r²SCAN+rVV10 predicts that orthorhombic LaInO$_{3}$ (Pnma) has a density-of-states mass of the electrons of 0.48 mₑ, a density-of-states mass of the holes of 1.73 mₑ, an electrons' least distance to the next band, among the states near their edge of 1.67 eV, an electron mass in the lightest direction of 0.42 mₑ, an electron mass in the heaviest direction of 0.52 mₑ and a distance from the electrons' edge to the other spin's of 0.00 eV.

DFT-r2SCAN gives the (100) surface of Y2CoGe4 (Amm2) (no spin) a surface energy of 1.2 J/m².

DFT-HSE06 gives LaCuTeS (P2$_{1}$/c) a theoretical band gap of 1.1 eV.

DFT-r2SCAN predicts that NiAuIn2 (P-3m1) has a theoretical band gap of 0.0 eV.

DFT-r2SCAN predicts that Sc$_{24}$Ge$_{8}$N$_{16}$F (P$\bar{6}$m2) (without spin polarization) has a volume of 14 Å³ per atom.

r²SCAN+rVV10 gives Y3CoO6 (Cmc21) (remark: the magnetic order is undecided) a magnetic moment of 0.4 μB per atom.

the study of a defect (r²SCAN, against HSE06's band edges) predicts that Sb on Ti's site in Sr4Ti3O10 (I4/mmm) has a defect's formation energy in mid-gap, under the growth that favours it of -1.06 eV.

r²SCAN+rVV10 gives Rb$_{3}$PS$_{4}$ (Pnma) a density of 2.97 g/cm³, an energy above competing phases of -83 meV/atom and a cohesive energy of 3.50 eV/atom.

DFT-HSE06 gives MgIn$_{2}$SnAs$_{4}$ (I$\bar{4}$2m) a theoretical band gap of 0.9 eV.

DFT-r2SCAN predicts that Zr2SbAs (R3m) has a formation energy of -1.1 eV per atom.

DFT-r2SCAN gives MgTa2O6 (P42/mnm) a volume of 11 Å³ per atom. In experiments on MgTa2O6 (P42/mnm), the volume is 11.38 Å³/atom (diffraction).

DFT-r2SCAN predicts that BaTi$_{4}$O$_{9}$ (Pmmn) has a formation energy of -3.4 eV per atom.

r²SCAN, against HSE06's band edges predicts that Se in an interstitial position (Se$_{\mathrm{i}}$) in BaGe$_{2}$O$_{5}$ (Cmce) has a defect's donor level, below the conduction-band bottom of 1.58 eV and a defect's deepest level, from the nearer band edge of 1.58 eV.

rev-vdW-DF2 predicts that CdI2-type SiS$_{2}$ has a magnetic moment of 0.0 μB per atom.

DFT-r2SCAN predicts that NiCd(111) (Fd$\bar{3}$m) has an adsorption energy of H by r2SCAN of -0.38 eV, an adsorption energy of CO by r2SCAN of -2.145 eV and an adsorption energy of H less that of CO by r2SCAN of 1.77 eV.

DFT-r2SCAN gives KInO2 (R-3m) a density of 5.33 g/cm³, an energy above competing phases of -118 meV/atom and a cohesive energy of 4.04 eV/atom.

DFT-r2SCAN gives BiMnO(AsO4) (P-1) a shear modulus of 31 GPa and a Young's modulus of 80 GPa.

r²SCAN+rVV10 gives Ba4TiAs4 (P-43n) a shear modulus of 19 GPa and a Young's modulus of 50 GPa.

DFT-r2SCAN gives Mg$_{5}$Au$_{4}$Ge (P4/mmm) a magnetic moment of 0.0 μB per atom.

DFT-r2SCAN gives Ag$_{4}$AuZn$_{4}$ (I4/mmm) a formation energy of -0.1 eV per atom.

DFT-r2SCAN predicts that Ba$_{2}$SiTe$_{4}$ (P2$_{1}$/m) has a density of 5.05 g/cm³, an energy above competing phases of -4 meV/atom and a cohesive energy of 3.83 eV/atom. In experiments on it, the density is 5.22 g/cm³ (monoclinic).

r²SCAN, with the LDA for the positron gives CoGa$_{2}$ (P4/mmm) a positron lifetime in the perfect crystal of 177 ps.

DFT-r2SCAN predicts that Cr3AlC2 (P63/mmc) has a density of 5.26 g/cm³, an energy above competing phases of 25 meV/atom, a cohesive energy of 4.94 eV/atom and a states at Fermi level of 0.59 per eV per atom.

DFT-r2SCAN predicts that V16Se15I (Cm) has a largest atomic moment of 2.42 μB, a magnetisation of 0.00 T, a size of the spin polarisation at Fermi level of 0.00 % and a lead of parallel spins over the best other order of -208 meV per magnetic atom.